{"formula": "SiGe", "sg": "Pmna", "xc": "HSE06 hybrid DFT", "volume [Å³/atom]": 21.4}
{"formula": "CdHgSeTe", "sg": "R3m", "xc": "Stillinger-Weber (force field)", "volume [Å³/atom]": 30.7}
{"formula": "AgScSO5", "sg": "C2/c", "xc": "MACE-MPA-0 (machine-learned potential)", "volume [Å³/atom]": 13.9}
{"formula": "LiO", "sg": "P42/mnm", "case": "-1% biaxial strain parallel to (001)", "xc": "DFT-LDA", "volume [Å³/atom]": 9.3, "experimental value": "unstrained LiO (P63/mmc): volume 8.47 Å³/atom (diffraction)"}
{"formula": "Sc2N", "sg": "P-3m1", "xc": "optB88-vdW", "volume [Å³/atom]": 16.1}
{"formula": "Sr2Bi2O7", "sg": "Imma", "case": "uniaxially strained by -1.6% along [001]", "xc": "CHGNet 0.3.0 (machine-learned potential)", "volume [Å³/atom]": 15.6}
{"formula": "CoAu2CuSn2", "sg": "Immm", "xc": "r2SCAN meta-GGA", "remark": "not the ground state; doubtful", "volume [Å³/atom]": 17.8}
{"formula": "Cu5AuIn2", "sg": "I4/mmm", "xc": "r2SCAN+SOC", "volume [Å³/atom]": 14.6}
{"formula": "B1 ZnO", "xc": "PET-OMat-S+D3(BJ) (machine-learned potential)", "volume [Å³/atom]": 10.0, "experimental value": "ZnO (P63mc): volume 11.90 Å³/atom (293 K, diffraction)"}
{"formula": "Cu2InAlSeS3", "sg": "P1", "xc": "HSE06 hybrid DFT", "volume [Å³/atom]": 20.9}
{"formula": "TiIrCu4", "sg": "F-43m", "xc": "HSE12", "volume [Å³/atom]": 12.6}
{"formula": "LaEr2Al", "sg": "P4/mmm", "xc": "DFT (PBEsol)", "volume [Å³/atom]": 27.9}
{"formula": "MgHg3Se4", "sg": "P-43m", "xc": "PET-OMAD-S (machine-learned potential)", "volume [Å³/atom]": 28.1}
{"formula": "K4Se3S", "sg": "P3m1", "xc": "AM05", "volume [Å³/atom]": 33.6}
{"formula": "PtPdTe4", "sg": "P-3m1", "xc": "PET-OMat-S (machine-learned potential)", "volume [Å³/atom]": 25.8}
{"formula": "KAgC2", "sg": "P4/mmm", "xc": "rMS-RPBEl", "volume [Å³/atom]": 26.5}
{"formula": "YInGa2N4", "sg": "P3m1", "xc": "mBEEF", "volume [Å³/atom]": 14.1}
{"formula": "Y2PTe", "sg": "C2/m", "xc": "vdW-DF3-opt1", "volume [Å³/atom]": 25.2}
{"formula": "NbS2", "sg": "Cm", "xc": "DFT-LDA", "volume [Å³/atom]": 18.1}
{"formula": "TiAg2Au", "sg": "I4/mmm", "xc": "MACE-MPA-0 (machine-learned potential)", "volume [Å³/atom]": 17.2}
{"formula": "NaInZrSe3", "sg": "P21/m", "xc": "DFT (PBEsol)", "volume [Å³/atom]": 24.5}
{"formula": "BaAuInGe2", "sg": "I4mm", "xc": "MACE-MPA-0 (machine-learned potential)", "volume [Å³/atom]": 25.5}
{"formula": "Be2STe", "sg": "I-42d", "case": "+3.6% biaxial strain in the (001) plane", "xc": "r2SCAN meta-GGA", "volume [Å³/atom]": 19.0}
{"formula": "Ni2CuAl3", "sg": "Cmmm", "case": "at 20 GPa", "xc": "HSE06 hybrid DFT", "volume [Å³/atom]": 11.0}
{"formula": "Cd4S2SeTe", "sg": "R3m", "case": "+0.75% uniaxial strain along [1-100]", "xc": "DFT (PBEsol)", "volume [Å³/atom]": 27.8}
{"formula": "CsRbTl2Hg2S4", "sg": "P2", "xc": "DFT (PBEsol)", "volume [Å³/atom]": 33.4}
{"formula": "HfMoZrCN2", "sg": "Cmcm", "case": "at 8 GPa", "xc": "MACE-MPA-0 (machine-learned potential)", "volume [Å³/atom]": 11.3}
{"formula": "CdB2SiO6", "sg": "R-3", "xc": "MACE-MPA-0 (machine-learned potential)", "volume [Å³/atom]": 9.4}
{"formula": "Cu3Au-type HfPt3", "xc": "HSE06 hybrid DFT", "volume [Å³/atom]": 16.0, "experimental value": "HfPt3 (P63/mmc): volume 15.83 Å³/atom (diffraction)"}
{"formula": "AgAl5", "sg": "Pmmm", "xc": "DFT-LDA", "volume [Å³/atom]": 15.9}
{"formula": "wurtzite CdSe", "sg": "P63mc", "case": "uniaxially strained by -1% along [1-100]", "xc": "r2SCAN meta-GGA", "volume [Å³/atom]": 28.9, "experimental value": "unstrained CdSe (P63mc): volume 28.05 Å³/atom (diffraction)"}
{"formula": "Ag8Al", "sg": "I4/mmm", "case": "-1.5% biaxial strain parallel to (110)", "xc": "SevenNet-l3i5 (machine-learned potential)", "volume [Å³/atom]": 17.5}